- KSr(CO$_{3}$)F (P$\bar{6}$m2, No. 187): r2SCAN shifted to the HSE06 gap refractive index at long wavelengths 1.51, electronic permittivity 2.29, refractive index at 589 nm 1.52, birefringence at long wavelengths 0.096, birefringence at 589 nm 0.101, Abbe number 73 [experiment: size of the birefringence 0.1049 (at 1064 nm, refractive indices measured at five wavelengths)]
- ordered CsCdAs$_{0.5}$P$_{0.5}$ (P4mm, No. 99): r2SCAN+rVV10 shifted to the HSE06 gap refractive index at long wavelengths 2.87, electronic permittivity 8.21, refractive index at 589 nm 3.30, birefringence at long wavelengths 0.229, birefringence at 589 nm 0.281, onset of direct absorption at 1 per μm 1.56 eV